{"formula": "SnAl₈", "sg": "I4/mmm", "xc": "HSE06", "energy of formation [eV per atom]": 0.09}
{"formula": "AlB2-type chromium diboride", "case": "+1% (0001) biaxial strain", "xc": "HSEsol", "remark": "doubtful", "volume [Å³ per atom]": 7.9, "lab value": "unstrained CrB2 (P6/mmm): volume = 7.82 Å³/atom (diffraction)"}